Calculated properties

LaNiSi(1 0 0) surface (I4_1md), t_film = 8.4 Å
functional: PET-OMat-S (machine-learned potential)
E_surf: 1.11 J/m2

MnS2 (manganese disulfide) (Pa-3), (0 0 1)-oriented surface, t_film = 8.2 Å
functional: GGA-PBEsol
remark: doubtful
work function Φ: 4.74 eV

Co2Pd(11-20) surface (P-3m1), t_film = 3.9 Å
functional: r²SCAN
computed band gap: 0.00 eV

HfPdSi (Pnma)
functional: PET-MAD-S 1.6 (machine-learned potential)
V/N: 16.0 Å³/atom
experimental value: volume 16.05 Å³/atom (diffraction)

GaAl3N4 (Cm), (010) surface, 6.3 Å film
functional: HSE06@PBE
computed band gap: 3.73 eV
experimental value: GaAl3N4 (alloy, P63mc): band gap 5.2 eV (film, doped, 295 K, photoluminescence)

γ′-NbCo3(1 1 1) surface, t_film = 10.3 Å
functional: vdW-DF-cx
work function Φ: 4.61 eV

bcc iron(1 1 1) surface, t_film = 7.3 Å
functional: GGA-PBE
remark: doubtful
electronic density of states near the Fermi level (within about 0.2 eV): 1.173 states/eV per atom

YCuAs2 (P4/nmm)
functional: GGA-PBE
electronic density of states near the Fermi level (within about 0.2 eV): 0.239 states/eV per atom

NiSi2 (nickel disilicide) (P-3m1), (0001)-oriented surface, t_film = 21.2 Å
functional: GGA-PBEsol
computed band gap: 0.00 eV

monoclinic gallium(III) sulfide (Cc), chlorine-for-sulfur substitution (ClS) (site 3 of 3), 1-in-18 replacement
functional: PW91
remark: doubtful: it includes the strain energy of another functional's geometry
ΔE_sub: 0.53 eV

zinc blende SnGe(1 1 0) surface, 10.8 Å slab, dangling bonds saturated with H
functional: GGA-PBEsol
nucleus-to-nucleus film thickness excluding hydrogen atoms: 8.559 Å
minimum interatomic distance excluding H atoms: 2.622 Å

WMoS4 (P-6m2), chlorine-for-sulfur substitution (ClS) (next to 3 Mo), 25% Cl doping
functional: r2SCAN+D3(BJ)
computed widest gap in the density of states around E_F: 0.264 eV
computed electronic gap between occupied and empty levels: 0.000 eV
experimental value: undoped WMoS4 (alloy, P63/mmc): band gap 1.4 eV (photoluminescence at ambient conditions)

Nb6AsP5(0 1 0) surface (Imm2), t_film = 15.0 Å
functional: GGA-PBE
remark: doubtful: it includes the strain energy of another functional's geometry
E_surf: 2.65 J/m2

CrCl3 (P3212), neutral Cl vacancy (site 2 of 3), 24-atom cell, Cl-rich
functional: rev-vdW-DF2
energy of formation: 2.74 eV

Cu3Mg3P4 (P-43m)
functional: LAK
electronic density of states near the Fermi level (within about 0.4 eV): 0.478 states/eV per atom

layered lithium cobalt oxide (R-3m), neutral vacant cobalt site (VCo), 28-atom host supercell
functional: r²SCAN
avg. 1NN radial relaxation around the defect (+ outward, − inward): 0.165 Å
largest displacement of a host atom: 0.179 Å

VReSi4(1 0 0) surface (C2/m), t_film = 7.7 Å
functional: GGA-PBEsol
electronic density of states near the Fermi level (within about 0.2 eV): 0.675 states/eV per atom

AgAl (Pm), neutral aluminum antisite on the silver site (AlAg) (site 3 of 4), Ag-rich environment, 32 atoms per supercell
functional: r²SCAN
energy of formation: 0.19 eV

NaBiF4 (R-3m), Zn substituting for Bi, 1 in 4
functional: r²SCAN
ΔE_sub: 2.14 eV

Bi2ScSbSe2Te4 (Pm), sheet, 2 layers
functional: HSE
remark: doubtful
conduction band minimum below the vacuum level: 4.35 eV

IrO2 (iridium oxide), thin film exposing the (100) face, thickness: approx. 11 Å
functional: RPBE
work function Φ: 5.89 eV

WMoB4 (R3m), carbon-for-boron substitution (CB) (site 3 of 4), 25% C doping
functional: revPBE
electronic density of states near the Fermi level (within about 0.4 eV): 0.406 states/eV per atom

HfS3 (P21/m)
functional: PBE+D3(BJ)
formation enthalpy: -1.37 eV/atom

L12 Ni3Pt(1 1 1) surface, t_film = 4.2 Å
functional: GGA-PBEsol
electronic density of states near the Fermi level (within about 0.2 eV): 1.747 states/eV per atom
spin polarisation of the electronic states near the Fermi level: -77.93 %
largest on-site spin moment: 0.753 μ_B